When MgSiO3 (Pbca) is measured, the electronic permittivity is 2.69 (along b, 60 K, polarised infrared reflectance).
Q: What does PBE give for MgSiO$_{3}$ [R32, no. 155]?
A: The lowest Γ-point phonon frequency excluding acoustic modes (imaginary reported as negative) is 214.6 1/cm and the mean high-frequency relative permittivity is 3.264.